Within hybrid DFT (HSE06), LiLa$_2$RuO$_6$ (space group No. 14) is found to have a calculated band gap of 2.57 eV.
Within DFT-PBEsol, the ZrNbN(001) surface (space group No. 129) is found to have a workfunction of 3.12 eV.
Within linear response in r2SCAN, Sc$_3$Mg$_2$Pd$_3$ (space group No. 99) (spin-orbit: if heavy) is found to have a λ$_{ep}$ of 0.27.
the Ag$_2$B$_2$Te$_3$Se(11$\bar{1}$) surface (space group No. 5) was studied in DFT (r2SCAN), where its surface energy γ equals 0.20 J/m^2.
Hg4BeIn2Te8 (space group I-4m2) was studied in strained cells' stresses (r2SCAN+rVV10), where its longitudinal elastic modulus (AMSET input) equals 59 GPa.
SrCu$_2$GeS$_4$ (space group No. 121) was studied in r2SCAN+rVV10, where its magnetic moment equals 0.00 μB per atom.
Within DFT (r2SCAN), the BiSc$_3$Te$_2$(103) surface (space group No. 71) is found to have a workfunction of 3.48 eV.
MgZn2Se3 (space group Cmc21) (temperature: 900, bands: hse06, carriers: electrons, doping: 19) was studied in strained cells' levels (r2SCAN, without spin-orbit coupling), where its CBM deformation potential E$_{def}$ equals 5.5 eV.
Zn$_2$SiSe$_4$ (space group No. 121) was studied in DFT (r2SCAN), where its calculated direct gap E$_g$^dir equals 2.74 eV.
K$_3$DyNb$_2$O$_8$ (space group No. 164) was studied in PBEsol, harmonic, where its lowest Γ-point optical phonon frequency (PBEsol, negative if imaginary) equals -32 cm^-1, its highest Γ-point phonon frequency without LO-TO splitting (PBEsol) equals 886 cm^-1, its minimum phonon wavenumber over wave vectors that double the unit cell (DFT-PBEsol, negative when imaginary) equals -60 cm^-1, its most negative phonon frequency (PBEsol, 0 if no imaginary modes) equals -60 cm^-1 and its ω$_{max}$ (PBEsol phonons) equals 913 cm^-1.
Within hybrid DFT (HSE06), AgCd$_2$InS$_4$ (space group No. 121) is found to have a calculated direct gap E$_g$^dir of 1.76 eV.
ScPb (space group No. 141) was studied in DFT (r2SCAN), where its density ρ equals 8.64 g/cm^3, its energy relative to competing phases equals -3 meV atom⁻¹, its cohesive energy E$_c$ equals 3.95 eV per atom and its density of states at the Fermi level equals 0.31 per eV per atom.
SnTe$_3$ (space group No. 123) was studied in r2SCAN+rVV10, where its shear modulus G equals 14 GPa and its tensile modulus equals 38 GPa.
Within r2SCAN+rVV10, Cu$_2$BeGeTe$_4$ (space group No. 82) is found to have a r2SCAN-BTE phonon thermal conductivity at 300 K, maximised over all directions of 12.97 W/mK.
Within r2SCAN+rVV10, LiSr$_3$SbO$_6$ (space group No. 167) is found to have a magnetic moment of 0.00 μB per atom.
La$_3$SbSe$_2$ (space group No. 71) was studied in the Boltzmann equation for a metal (r2SCAN, scaled by Ziman's formula, with PBEsol's spin-orbit correction), where its phonon contribution to the resistivity at 77 K from Ziman's formula with the r2SCAN functional and any spin-orbit coupling (SOC) correction equals 4.64 μΩ-cm.
Within DFT (r2SCAN), O3-NaTiO$_2$ (space group No. 166) is found to have a density ρ of 4.02 g/cm^3, an energy relative to competing phases of -4 meV atom⁻¹, a cohesive energy E$_c$ of 5.56 eV per atom and a density of states at the Fermi level of 0.29 per eV per atom.
Ag$_2$HgGeS$_4$ (space group No. 33) was studied in DFT (r2SCAN), where its bulk modulus K equals 57 GPa.
Within DFT (r2SCAN), pyrochlore Ho$_2$Sn$_2$O$_7$ is found to have a shear modulus G of 105 GPa and a tensile modulus of 267 GPa.
Within DFT (r2SCAN), Sc$_4$Ir$_2$Pd (space group No. 166) is found to have a density ρ of 8.44 g/cm^3, an energy relative to competing phases of -16 meV atom⁻¹, a cohesive energy E$_c$ of 5.90 eV per atom and a density of states at the Fermi level of 0.51 per eV per atom.
antiperovskite Sr$_3$SbN was studied in r2SCAN+rVV10, where its formation enthalpy equals -1.17 eV per atom.
Experiment gives SnWO4 (Pnna) a bulk modulus of 73.6 GPa (synchrotron powder XRD in a diamond-anvil cell). Within r2SCAN+rVV10, SnWO$_4$ (space group No. 52) is found to have a bulk modulus K of 89 GPa.
Within DFT (r2SCAN), Ca3Al2As4 (space group C2/c) is found to have a r2SCAN-BTE phonon thermal conductivity at 300 K, maximised over all directions of 2.30 W/mK.
Within DFT (r2SCAN), the SrZnB$_2$O$_5$(001) surface (space group No. 5) is found to have a surface energy γ of 0.67 J/m^2.